First-principles data

crystal & symmetry & case & experiment & functional & remark & result \\
\hline
La3AuN3 & P4/mmm & - & - & SOGGA & - & DOS within ~0.2 eV of E_F 0.262 states/eV per atom \\
SnGe & C2/m, #12 & -1.6% biaxial strain in the (001) plane & - & PBEsol & - & atomic volume 27.9 A^3/atom \\
tin monoxide (SnO) & Pmn2_1, #31 & +3.6% shear strain between [001] and [010] & unstrained SnO (P4/nmm): band gap 0.7 eV & r2SCAN & - & calculated E_gap 1.64 eV \\
Ti2VSn & P4_2/mmc, #131 & - & - & r2SCAN & - & DOS within ~0.4 eV of E_F 0.952 states/eV per atom; largest single-site spin moment (m_max) 2.048 μB \\
AlGaN2 & P3m1, #156 & - & - & LDA & - & average electron effective mass 0.26 m_0 \\
TiNi3 & R-3m, #166 & - & TiNi3 (P63/mmc): formation enthalpy -140.16 kJ/mol (298 K) & revTPSS & doubtful: it includes the strain energy of another functional's geometry & enthalpy of formation -0.49 eV atom⁻¹ \\
Ru2PtNiAl4 & P4mm, #99 & - & - & HSEsol & - & DOS within ~0.2 eV of E_F 0.235 states/eV per atom \\
CaGa4O7 & C2/c, #15 & +2.4% uniaxial strain along [100], other dimensions held & - & PBEsol & doubtful & hole conductivity effective mass (directional harmonic mean) 1.682 m_0 \\
Cr4Co2CAs & P-3m1 & - & - & PET-OMat-S (machine-learned potential) & - & lowest zone-center optical phonon frequency (negative if imaginary) 65.75 cm-1 \\
Ti4InGeN2 & P-6m2 & - & - & PET-MAD-S 1.6 (machine-learned potential) & - & bulk modulus K 144 GPa \\
GdCu2Ge2 & I4/mmm & - & - & PBEsol & - & DOS within ~0.2 eV of E_F 0.272 states/eV per atom; spin polarisation near the Fermi level -11.23 %; largest single-site spin moment (m_max) 6.783 μB \\
Mg3HgS4 & P-43m, #215 & - & - & r2SCAN & - & average electron effective mass 0.23 m_0 \\
Na2Cu2CaBi2 & R-3m, #166 & - & - & PBEsol & - & DOS within ~0.2 eV of E_F 0.128 states/eV per atom; polycrystalline shear modulus in the Voigt-Reuss-Hill approximation 22.98 GPa; Young's modulus (Voigt–Reuss–Hill average) 56.75 GPa; elastic tensor component C11 91.14 GPa; elastic tensor component C12 33.49 GPa; elastic tensor component C13 16.60 GPa \\
NiRh2Al3 & P-3m1 & - & - & SCAN & - & calculated E_gap 0.00 eV \\
LiHfIrGe & F-43m, #216 & - & - & WC & - & hole conductivity effective mass (directional harmonic mean) 0.633 m_0; polycrystalline shear modulus in the Voigt-Reuss-Hill approximation 74.11 GPa; Young's modulus (Voigt–Reuss–Hill average) 193.4 GPa; elastic tensor component C11 221.6 GPa; elastic tensor component C12 136.7 GPa \\
Mo2Ti2S3Te5 & P3m1, #156 & - & - & optB88-vdW & - & atomic volume 24.3 A^3/atom \\
Cd2HfTiO6 & R3 & +3% uniaxial strain along [0001], other dimensions held & - & N12 & - & strain energy E_s 5.949 meV atom⁻¹; uniaxial stress (tension positive) 5.581 GPa \\
Rb2NiCl5 & I4mm & - & - & HISS & - & elastic tensor component C33 17.82 GPa; elastic tensor component C44 6.98 GPa; largest single-site spin moment (m_max) 1.023 μB; VRH Poisson's ratio 0.282; v_L (polycrystal) 2.669 km s⁻¹; polycrystalline shear wave velocity 1.471 km s⁻¹ \\
rubidium ferrate (Rb2FeO4) & Cmcm, #63 & spins ferromagnetic & - & PBEsol & - & a 6.193 angstrom; lattice constant b 10.46 angstrom; unit cell dimension c 8.442 angstrom; mass per unit volume 3.532 g cm⁻³; average nearest-neighbor distance ⟨d_NN⟩ 1.995 angstrom \\
HfZrFe4 & P-3m1, #164 & - & - & MACE-MPA-0 (machine-learned potential) & - & enthalpy of formation -0.29 eV atom⁻¹ \\
Sc2Ru3Co & R-3m, #166 & - & - & PBEsol & - & polycrystalline shear modulus in the Voigt-Reuss-Hill approximation 59.92 GPa; Young's modulus (Voigt–Reuss–Hill average) 163.2 GPa; elastic tensor component C11 293.4 GPa; elastic tensor component C12 178.8 GPa; elastic tensor component C13 130.8 GPa; elastic tensor component C33 309.8 GPa \\
MnCo3 & P-6m2 & - & Co0.75Mn0.25 (alloy, Fm-3m): ordered moment 0.6 μB (for Co, average moment) & HSE06 & - & DOS within ~0.2 eV of E_F 0.417 states/eV per atom; spin polarisation near the Fermi level -52.03 %; largest single-site spin moment (m_max) 3.390 μB \\
Mg7Cd & P-6m2 & - & - & PBEsol & - & bulk modulus K 40 GPa \\
Ti2Co3Mg2 & R3m, #160 & - & - & SevenNet-l3i5 (machine-learned potential) & - & enthalpy of formation 0.05 eV atom⁻¹ \\
In3B2N5 & C2/m, #12 & - & - & PET-OMAD-S (machine-learned potential) & - & polycrystalline shear modulus in the Voigt-Reuss-Hill approximation 51.97 GPa; Young's modulus (Voigt–Reuss–Hill average) 138.3 GPa; VRH Poisson's ratio 0.331; v_L (polycrystal) 5.782 km s⁻¹; polycrystalline shear wave velocity 2.908 km s⁻¹; Debye temperature (elastic) 426.6 K \\
GeIBr2 & C2/m, #12 & - & - & GLLB-SC & doubtful & average electron effective mass 1.32 m_0 \\
Ca3CdNb2O9 & P-3m1, #164 & - & - & HSE06 & - & calculated minimum vertical band gap 4.393 eV \\
Ca3Bi3As2PS3 & Cm & - & - & ωB97X & - & calculated minimum vertical band gap 5.351 eV \\
LiSbS & P2_1/m, #11 & - & - & LDA & without LO-TO splitting & highest Γ-point phonon frequency 439 cm-1 \\
Sr2CPNIBr & Pm, #6 & on the lattice of Ba2CPNIBr & - & HSE06 & - & calculated minimum vertical band gap 3.601 eV \\
Ta3Nb4 & I4/mmm, #139 & - & - & MACE-MPA-0 (machine-learned potential) & - & lowest zone-center optical phonon frequency (negative if imaginary) 33.88 cm-1 \\
Cs3Cu2I & P4/mmm, #123 & on the lattice of Cs3Au2I & - & HSE06 & - & calculated E_gap 0.74 eV \\